Computed values

crystal	symmetry	case	theory	remark	result	measured
monoclinic Fe$_{13}$V$_{8}$O$_{32}$ (001)	C2/m	-	DFT (r2SCAN)	-	electron work function 5.45 eV	-
rhombohedral BiRhO$_{3}$	R3c	-	hybrid DFT (HSE06)	-	calculated band gap 1.96 eV	BiRhO3 (Pnma): band gap 1.3 eV (powder, diffuse reflectance)
tetragonal Pt$_{4}$Ge	P4/mmm	-	DFT (r2SCAN)	-	atomic volume 15.8 Å^3/atom	-
tetragonal LiMnSe$_{2}$	I4$_{1}$/amd	-	DFT (r2SCAN)	-	atomic volume 19.0 Å^3/atom	-
monoclinic Al$_{4}$GeC$_{2}$	P2$_{1}$	-	DFT (r2SCAN)	-	atomic volume 16.4 Å^3/atom	-
monoclinic ZrTa$_{2}$O$_{6}$	P2$_{1}$/c	-	DFT (r2SCAN)	-	atomic volume 12.1 Å^3/atom	-
monoclinic CuIrO$_{2}$	P2/m	-	DFT (r2SCAN)	-	ΔH$_{f}$ -0.54 eV per atom	-
monoclinic FeAuSi$_{2}$	P2$_{1}$	-	DFT (r2SCAN)	-	ΔH$_{f}$ -0.15 eV per atom	-
hexagonal Hg$_{3}$AsSe$_{4}$I (10$\bar{1}$3)	P6$_{3}$mc	-	r²SCAN+rVV10	may be polar	surface formation energy 0.39 J m⁻²	-
BaLaO5Ta	P212121	without spin polarization	DFT (r2SCAN)	-	density 7.31 g/cm3; cohesive energy 6.92 eV per atom	-
orthorhombic SrSn$_{2}$O$_{5}$	Pnma	-	r²SCAN+rVV10	-	atomic volume 12.9 Å^3/atom	-
NaSr5Ni5O15	C2	-	r²SCAN+U	-	density 5.21 g/cm3; energy above the convex hull of competing phases 33 meV per atom	-
monoclinic Ni$_{2}$FeF$_{7}$	C2/c	-	r²SCAN+U	-	atomic volume 11.3 Å^3/atom	-
tetragonal CeCoPN	P4/nmm	-	r²SCAN+rVV10	-	atomic volume 13.6 Å^3/atom	-
orthorhombic ScAu$_{2}$Al$_{2}$	Pbcm	nonmagnetic calculation	DFT (r2SCAN)	-	atomic volume 17.6 Å^3/atom	-
tetragonal ReMn$_{2}$AlC	P4/mmm	-	DFT (r2SCAN)	-	atomic volume 12.6 Å^3/atom	-
rhombohedral RbFe$_{3}$V$_{2}$O$_{10}$	R3	-	r²SCAN+U	-	ΔH$_{f}$ -2.00 eV per atom	-
orthorhombic Na$_{2}$HfSiO$_{5}$	Pna2$_{1}$	nonmagnetic calculation	DFT (r2SCAN)	-	ΔH$_{f}$ -2.94 eV per atom	-
cubic CrAuAl$_{2}$	Fm$\bar{3}$m	-	DFT (r2SCAN)	-	atomic volume 15.5 Å^3/atom	-
triclinic Mn$_{2}$WO$_{5}$	P1	-	r²SCAN+U	-	atomic volume 11.6 Å^3/atom	-
cubic BaLaCoGa$_{6}$	F$\bar{4}$3m	double counting: fixed, bands: r2scan, kelvin: 600	r²SCAN+DMFT at 600 K with a fixed double counting	-	minimum of the magnetic-ion character at the VBM and at the CBM (DMFT, 0 if gapless or if the gap is set by a wide band) 0.00 %	-
orthorhombic Al$_{2}$WO$_{6}$	Pbcn	start: r²SCAN	derived from DFT (r²SCAN)	-	r²SCAN bandgap before the G₀W₀ correction 2.93 eV	-
monoclinic Y$_{4}$ZrSi	Cm	-	DFT (r2SCAN)	-	density 4.57 g/cm3; energy above the convex hull of competing phases 107 meV per atom; cohesive energy 4.75 eV per atom; Fermi-level density of states 0.62 per eV per atom	-
tetragonal LaScCo$_{2}$C$_{2}$ (001)	P$\bar{4}$m2	alternative termination, non-spin-polarized	DFT-PBEsol	-	surface formation energy 2.01 J m⁻²	-
monoclinic Y$_{3}$Mg$_{2}$NbN$_{6}$	C2/m	-	DFT (r2SCAN)	-	bulk modulus B$_{0}$ 177 GPa	-
orthorhombic BiFe$_{3}$O$_{6}$	Pbcm	-	r²SCAN+U+rVV10	-	ΔH$_{f}$ -1.61 eV per atom	-
monoclinic AlHf$_{3}$N$_{5}$	P2$_{1}$/m	-	DFT (r2SCAN)	-	density 9.40 g/cm3; energy above the convex hull of competing phases 27 meV per atom; cohesive energy 6.97 eV per atom	-
wurtzite-stannite copper magnesium tin sulfide	-	-	hybrid DFT (HSE06)	-	calculated minimum vertical gap between the valence and conduction bands 1.56 eV	Cu2MgSnS4 (I-42m): band gap 1.6 eV
Cu15O12(AsO4)2	P1	-	DFT (r2SCAN)	-	density 5.66 g/cm3; energy above the convex hull of competing phases 58 meV per atom; cohesive energy 4.09 eV per atom	-
monoclinic CsTaS$_{4}$	Cc	-	hybrid DFT (HSE06)	-	ΔH$_{f}$ -1.07 eV per atom	-
monoclinic ZnScInSe$_{4}$	C2/c	-	r²SCAN+rVV10	-	ΔH$_{f}$ -1.18 eV per atom	-
orthorhombic Cs$_{2}$CuNbS$_{4}$	Imm2	-	hybrid DFT (HSE06)	-	calculated band gap 2.92 eV	-